monoclinic Zr2TaSe2S3Te [Cm, No. 8] | vdW-DF3-opt1 | heat of formation: -1.3 eV per atom
BaTlSb [P63mc], (10-10) surface, 4.2 Å film | HISS | calculated minimum direct band gap: 1.152 eV
D022 TaPd3 [I4/mmm], Pt substituting for Pd (site 2 of 2), 1 in 27 | r²SCAN+SOC | DOS near EF (about ±0.4 eV): 0.362 states/eV per atom
triclinic Zr3S2Te3Se [P1, No. 1] | SOGGA11 | DOS near EF (about ±0.4 eV): 0.172 states/eV per atom
hexagonal Zr2TiAl3 [P6_3/mmc, No. 194], (10-10) surface plane, 14.0 Å film | rev-vdW-DF2 | DOS near EF (about ±0.2 eV): 1.088 states/eV per atom
PtSSe [P-3m1] | r²SCAN+rVV10 | calculated minimum direct band gap: 0.742 eV
orthorhombic Cu2GeS2Te [Imm2, No. 44] | GGA-PBEsol | wavenumber of the lowest-lying optical phonon at the Brillouin zone centre (negative if imaginary): 66.60 cm^-1
stannite Cu2HgGeS4 [I-42m], (100) surface, 10.9 Å film | PET-OMat-S (machine-learned potential) | surface formation energy: 0.5 J m-2
FeCoPtNi [R3m] | MACE-MPA-0 (machine-learned potential) (remark: doubtful: the cell is unstable against strain in DFT) | K0: 190 GPa
rhombohedral HgZn2S3 [R3, No. 146], neutral zinc vacancy (V(Zn)) (site 2 of 2), 24-atom cell, from the pure elements | WC (remark: doubtful: it includes the strain energy of another functional's geometry) | E_form: 3.7 eV
orthorhombic ScMoB2 [Amm2, No. 38] | GGA-PBEsol | wavenumber of the lowest-lying optical phonon at the Brillouin zone centre (negative if imaginary): 263.0 cm^-1
orthorhombic Ni2HfSi [Pmma, No. 51], (001) surface plane, 18.1 Å film | r²SCAN | surface formation energy: 2.7 J m-2
quadruple perovskite LaFe4Cu3O12 | HSE (remark: doubtful) | largest atomic spin magnetic moment: 3.847 Bohr magnetons [observed: ordered moment 4.03 μB (for Fe, 50 K, neutron powder diffraction)]
tetragonal Nb2VAu2 [I4/mmm, No. 139], (001) surface plane, 15.2 Å film | HSE (remark: doubtful: it includes the strain energy of another functional's geometry) | surface formation energy: 1.5 J m-2
SnPt2S2Se4 [C2/m], sheet, 1 layer | optB86b-vdW | VBM depth below vacuum: 6.0 eV
tetragonal MgZr3 [P4/mmm, No. 123], neutral magnesium-on-zirconium antisite defect (Mg(Zr)) (next to 12 Zr), 36-atom cell, Mg-rich | mBEEF (remark: doubtful: it includes the strain energy of another functional's geometry) | E_form: 0.3 eV
orthorhombic Hf2TiCu3Ga3 [Amm2, No. 38] | r²SCAN | calculated density: 9.682 g cm⁻³ | nearest-neighbor distance averaged over all atoms: 2.527 angstrom | unit-cell edge length a: 3.879 angstrom | lattice parameter b: 11.05 angstrom | cell length c: 6.438 angstrom | average distance from Hf to its 15 nearest neighbors: 2.995 angstrom
Y6RhIn2 [P-62m], neutral In interstitial, 27-atom cell | GGA-PBEsol | DOS near EF (about ±0.4 eV): 1.107 states/eV per atom
monoclinic Pt6Cu5Al [C2/m, No. 12], zinc replacing copper (Zn(Cu)) (site 3 of 3), 1 in 15 | optB88-vdW | DOS near EF (about ±0.4 eV): 0.527 states/eV per atom
orthorhombic Ti3NbSi2 [Fmm2, No. 42] | LDA (remark: doubtful: it includes the strain energy of another functional's geometry) | E_mix (ref. Ti2Si and Nb2Si, both I4/mcm): -23.28 meV per atom
B20 CoSi [P213], Hf substituting for Co, 12.5% Hf | r²SCAN | unit-cell edge length a: 4.525 angstrom | average nearest-neighbor distance at the 13-coordinate dopant site: 2.636 angstrom | per-atom volume change ΔV/V0: 9.949 %
Pd2Se3S [P-3m1] | HSE03 (remark: doubtful: it includes the strain energy of another functional's geometry) | E_mix (ref. PdSe2 and PdS2, both P-3m1): 2.273 meV per atom
monoclinic PtNi6Zn2 [C2/m, No. 12], (100) surface plane, 3.8 Å film | HISS | magnetic moment per atom: 0.6 Bohr magnetons per atom
rhombohedral BaHfP2 [R-3m, No. 166], (11-20) surface plane, 9.7 Å film | HSE (remark: doubtful: it includes the strain energy of another functional's geometry) | surface formation energy: 0.9 J m-2